Computed values

rock-salt thulium(II) telluride (Fm-3m, #225) (explicit 4f valence electrons) was studied in PBE0, where its shear modulus (isotropic average) equals 26.6 GPa, its Young's modulus (isotropic average) equals 64.7 GPa, its aggregate Poisson's ratio equals 0.217, its elastic stiffness c11 equals 93.3 GPa, its elastic stiffness c12 equals 10.5 GPa and its elastic stiffness c13 equals 10.5 GPa. When it is measured, the C11 is 102 GPa and the C12 is 6 GPa.
CeCoIn5 (P4/mmm, #123) was studied in r²SCAN+rVV10, where its shear modulus (isotropic average) equals 43.4 GPa, its Young's modulus (isotropic average) equals 108 GPa, its aggregate Poisson's ratio equals 0.243, its elastic stiffness c11 equals 127 GPa, its elastic stiffness c12 equals 29.3 GPa and its elastic stiffness c13 equals 45.7 GPa.
Within r²SCAN, orthorhombic ZnSb (Pbca) is found to have a shear modulus (isotropic average) of 35.1 GPa, a Young's modulus (isotropic average) of 87.2 GPa, an aggregate Poisson's ratio of 0.242, an elastic stiffness c11 of 99.2 GPa, an elastic stiffness c12 of 33.4 GPa and an elastic stiffness c13 of 33.8 GPa. Experiment gives it a shear modulus of 30.6 GPa (polycrystal, 295 K, from ultrasonic speeds and density), a Young's modulus of 80.6 GPa (single crystal, 300 K, Hill average of ultrasonic elastic constants) and a Poisson's ratio of 0.253 (single crystal, 300 K, Hill average of ultrasonic elastic constants).
Within HSEsol, manganese tetraboride (MnB4) (P21/c, #14) is found to have a shear modulus (isotropic average) of 286 GPa, a Young's modulus (isotropic average) of 651 GPa, an aggregate Poisson's ratio of 0.139, an elastic stiffness c11 of 603 GPa, an elastic stiffness c12 of 84.8 GPa and an elastic stiffness c13 of 119 GPa.
siderite (iron(II) carbonate) (R-3c, #167) was studied in r²SCAN, where its shear modulus (isotropic average) equals 46.6 GPa, its Young's modulus (isotropic average) equals 124 GPa, its aggregate Poisson's ratio equals 0.334, its elastic stiffness c11 equals 227 GPa, its elastic stiffness c12 equals 119 GPa and its elastic stiffness c13 equals 82.2 GPa. Measurements on it find a shear modulus of 51 GPa (siderite, isotropic polycrystalline average), a Poisson's ratio of 0.32 (siderite, isotropic polycrystalline average), a C11 of 229 GPa (by Brillouin spectroscopy), a C12 of 112 GPa (by Brillouin spectroscopy) and a C13 of 75 GPa (by Brillouin spectroscopy). Measurements on FeCO3 (siderite, R-3c) find a Young's modulus of 125 GPa (film, 298 K, average, polycrystalline corrosion scale grown on carbon steel, Vickers micro-indentation).
Within r²SCAN0, wolframite-type magnesium wolframate is found to have a shear modulus (isotropic average) of 72.4 GPa, a Young's modulus (isotropic average) of 188 GPa, an aggregate Poisson's ratio of 0.301, an elastic stiffness c11 of 247 GPa, an elastic stiffness c12 of 106 GPa and an elastic stiffness c13 of 109 GPa.
Cs2AgBiCl6 double perovskite (Fm-3m) was studied in rev-vdW-DF2, where its shear modulus (isotropic average) equals 10.4 GPa, its Young's modulus (isotropic average) equals 27.9 GPa, its aggregate Poisson's ratio equals 0.339, its elastic stiffness c11 equals 48.0 GPa, its elastic stiffness c12 equals 19.2 GPa and its elastic stiffness c13 equals 19.2 GPa. Measurements on it find a C11 of 42.8 GPa (single crystal, 293 K, Brillouin light scattering) and a C12 of 21.2 GPa (single crystal, 293 K, Brillouin light scattering).
Within vdW-DF2, fluorite-type lead difluoride is found to have a shear modulus (isotropic average) of 21.9 GPa, a Young's modulus (isotropic average) of 58.9 GPa, an aggregate Poisson's ratio of 0.348, an elastic stiffness c11 of 98.1 GPa, an elastic stiffness c12 of 48.2 GPa and an elastic stiffness c13 of 48.2 GPa. Measurements on it find a shear modulus of 22.7 GPa (β), a Young's modulus of 60.6 GPa (β), a Poisson's ratio of 0.334 (fluorite, 298 K, Hill average of single-crystal elastic constants, resonance), a C11 of 88.8 GPa (fluorite, single crystal) and a C12 of 47.2 GPa (fluorite, single crystal).
Within PBE0, hexagonal hafnium diboride is found to have a shear modulus (isotropic average) of 269 GPa, a Young's modulus (isotropic average) of 601 GPa, an aggregate Poisson's ratio of 0.119, an elastic stiffness c11 of 650 GPa, an elastic stiffness c12 of 59.6 GPa and an elastic stiffness c13 of 119 GPa. In the lab, it shows a shear modulus of 236 GPa (hexagonal, average shear modulus), a Young's modulus of 500 GPa (polycrystal) and a Poisson's ratio of 0.12 (polycrystal).
elemental chromium (Cr) (Im-3m, #229) was studied in GGA-PBE, where its shear modulus (isotropic average) equals 127 GPa, its Young's modulus (isotropic average) equals 311 GPa, its aggregate Poisson's ratio equals 0.222, its elastic stiffness c11 equals 437 GPa, its elastic stiffness c12 equals 60.8 GPa and its elastic stiffness c13 equals 60.8 GPa. In experiments on it, the shear modulus is 115.4 GPa, the Young's modulus is 279 GPa (bcc), the Poisson's ratio is 0.21 (bcc), the C11 is 339.8 GPa (bcc, 298 K) and the C12 is 67.8 GPa (single crystal, 300 K).
Within r²SCAN+D3, Tl2Cd2(SO4)3 (P213) (remark: D3 may have made this false) is found to have a shear modulus (isotropic average) of 23.0 GPa, a Young's modulus (isotropic average) of 55.4 GPa, an aggregate Poisson's ratio of 0.206, an elastic stiffness c11 of 66.2 GPa, an elastic stiffness c12 of 14.0 GPa and an elastic stiffness c13 of 14.0 GPa. Experiment gives Tl2Cd2(SO4)3 (P213) a C11 of 78 GPa (I (cubic), single crystal, Brillouin scattering) and a C12 of 30.6 GPa (I (cubic), single crystal, Brillouin scattering).
rock-salt caesium hydride was studied in vdW-DF-cx, where its shear modulus (isotropic average) equals 7.52 GPa, its Young's modulus (isotropic average) equals 17.9 GPa, its aggregate Poisson's ratio equals 0.189, its elastic stiffness c11 equals 26.6 GPa, its elastic stiffness c12 equals 1.1 GPa and its elastic stiffness c13 equals 1.1 GPa.